hexagonal TaP (P-62m)
functional: PBEsol
remark: without LO-TO splitting
ω_max(Γ): 418 1/cm
measured: TaP (I41md): highest zone-centre phonon = 411 cm⁻¹ (single crystal, Raman at room temperature)

Ag2HfSe3 (Imm2)
functional: rev-vdW-DF2
remark: without LO-TO splitting
ω_max(Γ): 247 1/cm

cubic Co3PdMn4 (Im-3m)
functional: PBEsol
remark: without LO-TO splitting
ω_max(Γ): 324 1/cm

cubic NiSi2 (Fm-3m), [110]–[001] shear strain: +4.5%
functional: HISS
remark: without LO-TO splitting
ω_max(Γ): 365 1/cm

tetragonal ScCuAl2 (P4/mmm)
functional: r2SCAN
remark: without LO-TO splitting
ω_max(Γ): 368 1/cm

rhombohedral In2CoNiSb2 (R3m), ε_biax = +1% in the (10-10) plane
functional: PBEsol
remark: without LO-TO splitting
ω_max(Γ): 193 1/cm

rhombohedral YAl3O6 (R3), +0.75% uniaxial strain parallel to [0001]
functional: r2SCAN
remark: without LO-TO splitting
ω_max(Γ): 761 1/cm

trigonal Hg4Zn4S7Se (P3m1)
functional: PET-OMat-S (machine-learned potential)
remark: without LO-TO splitting
ω_max(Γ): 313 1/cm

Cu2HgTiSe4 (I-42m)
functional: PBEsol
remark: without LO-TO splitting
ω_max(Γ): 323 1/cm

monoclinic BaAs2 (P21/m)
functional: r2SCAN
remark: without LO-TO splitting
ω_max(Γ): 237 1/cm

IrSe2 (P42/mnm)
functional: HSE06
remark: without LO-TO splitting
ω_max(Γ): 289 1/cm

double perovskite Ba2ScNbO6 (Fm-3m)
functional: N12
remark: without LO-TO splitting
ω_max(Γ): 792 1/cm